chalcopyrite BeSnAs₂, +0.5% strain applied along the [110] axis; PET-OMAD-S+D3(BJ) (machine-learned potential) (remark: without LO-TO splitting); ω_max(Γ): 558 1/cm
Al₃B₃As₄P₂ (space group Amm2); HSE06@PBE; calculated Eg: 0.72 eV
Ag₂SnPbI₆ (space group P4/m); DFT-PBEsol; calculated Eg: 0.00 eV
LiSr3TaO6 (space group R-3c); DFT-PBE; Voigt–Reuss–Hill shear modulus: 47.40 GPa; modulus of elasticity (Hill average): 121.2 GPa; C11: 163.6 GPa; C12: 74.12 GPa; C13: 42.43 GPa
Li4NbCu3O8 (space group C2/m); HSEsol; total magnetic moment per atom: 0.25 μB per atom
ZrSnS₄, nanosheet; DFT-HSE06; electron affinity: 5.99 eV
SrF2 (space group Pnma), +1.2% shear strain between [001] and [010]; DFT-PBE (remark: without LO-TO splitting); ω_max(Γ): 355 1/cm; vs experimental value: unstrained SrF2 (fluorite, Fm-3m): highest zone-centre phonon 383 cm⁻¹ (300 K)
W₂TiS₅Se, nanosheet; DFT-PBE; average nearest-neighbour interatomic distance: 2.424 Å; thickness d from the bottommost to the topmost atom: 3.316 Å; length of lattice vector a: 3.247 Å; b: 17.01 Å; mean Ti-site bond distance (CN = 6): 2.476 Å
NbTi₃O₈ (space group P2/m), (010) in-plane biaxial strain of +2%; vdW-DF-cx (remark: doubtful); DOS near EF (about ±0.4 eV): 0.284 states/eV per atom
AuTlSe₂ (space group I4̄m2), (001) in-plane biaxial strain of -1%; DFT-r2SCAN; mean atomic volume: 25.7 Å^3/atom
Nb₄C₃Si MAX phase, under +2.4% shear between [0001] and [11̄00]; DFT-PBEsol; DOS near EF (about ±0.4 eV): 0.436 states/eV per atom; E_strain: 4.592 meV atom⁻¹; shear stress τ: 4.950 GPa
SiO2 (space group Pna21), +3% biaxial strain in the (001) plane; Vashishta (force field); mean atomic volume: 14.8 Å^3/atom; vs experimental value: unstrained SiO2 (P3221): volume 12.56 Å³/atom (diffraction)
GaIn₂BN₄ (space group Cm); PET-OMat-S (machine-learned potential); mean atomic volume: 12.4 Å^3/atom
Mg₅S₃Se₂ (space group R3m); PET-MAD-S 1.6 (machine-learned potential); C44: 16.10 GPa
Cu₂GeSe₃ (space group Cm); DFT-r2SCAN; DOS near EF (about ±0.4 eV): 0.381 states/eV per atom
Li8GeO6 (space group R-3), +1.6% biaxial strain in the (0001) plane; rigid-ion Morse (force field); E_strain: 3.153 meV atom⁻¹; average in-plane normal stress (+ tensile, − compressive): 3.733 GPa
BiSb₃Se₃Te₃, nanosheet, uniaxial strain of +1% in the sheet plane, transverse to the shortest primitive vector; DFT-r2SCAN; calculated smallest valence-to-conduction band gap at the same k-point: 1.202 eV
zinc-blende GaN (space group F4̄3m); PBE+rVV10L; Voigt–Reuss–Hill shear modulus: 102.8 GPa; modulus of elasticity (Hill average): 258.0 GPa; C11: 255.9 GPa; C12: 135.7 GPa; C44: 147.1 GPa; vs experimental value: C11 285 GPa (4.7 K, picosecond acoustics); GaN (F-43m): Young's modulus 293 GPa (film, Berkovich nanoindentation), C12 149 GPa (film, 515 nm, 295 K, surface Brillouin scattering), C44 157.7 GPa (film, 515 nm, 295 K, surface Brillouin scattering); GaN (P63mc): shear modulus 123 GPa (isotropic average of measured elastic constants)
VW3S2Se6 (space group Pm); r²SCAN+rVV10 (remark: doubtful); DOS near EF (about ±0.4 eV): 0.255 states/eV per atom
LiInO₂ (space group P4/nmm), (001) in-plane biaxial strain of -0.75%; PBE+D3(BJ) (remark: doubtful); static dielectric constant κ: 42.8
Y₃Si₂Cl (space group P3̄m1); PET-OMAD-S (machine-learned potential); Voigt–Reuss–Hill shear modulus: 34.59 GPa; modulus of elasticity (Hill average): 86.14 GPa; C11: 95.71 GPa; C12: 35.77 GPa; C13: 36.87 GPa; C33: 96.62 GPa
GeSi₅ (space group I4̄m2); AM05; mean atomic volume: 20.8 Å^3/atom
BaLa₃Sb₃S (space group P6̄m2); DFT-HSE06; calculated smallest valence-to-conduction band gap at the same k-point: 1.628 eV
TaNbO₅ (space group Cm); DFT-PBE; ΔHf: -2.76 eV/atom
WMoS₃Se (space group P3m1), -1.5% strain applied along the [11̄00] axis; PBE+D3(BJ); mean transverse strain ε_trans: 0.263 %
In2GaAlN4 (space group Pm), -1% uniaxial strain along [010]; HSE06@PBE; calculated smallest valence-to-conduction band gap at the same k-point: 1.696 eV
Hg₄SnGeSe₈ (space group C2), +1.2% strain applied along the [010] axis; PET-OMAD-S (machine-learned potential); E_strain: 0.348 meV atom⁻¹; uniaxial normal stress (compression negative): 0.366 GPa
CaMnSi (space group P4/nmm); DFT-PBEsol; DOS near EF (about ±0.2 eV): 0.733 states/eV per atom; electron spin polarization in an energy window around EF: -1.46 %; maximum local spin moment: 1.895 μ_B; vs experimental value: ordered moment 3.27 μB (powder, for Mn, neutron diffraction)
WMo₃S₆Se₂ (space group Cm); DFT-PBE; calculated smallest valence-to-conduction band gap at the same k-point: 1.463 eV
CsAlO₂ (space group Fd3̄m); HSE06@PBE; calculated Eg: 6.22 eV
Y2Sc5N7 (space group R-3m), -2.25% biaxial strain in the (0001) plane; PET-OMAD-S (machine-learned potential); E_strain: 17.64 meV atom⁻¹; average in-plane normal stress (+ tensile, − compressive): -10.82 GPa
PtPdGeSi (space group Pmc2₁); MACE-MPA-0 (machine-learned potential); bulk modulus: 146 GPa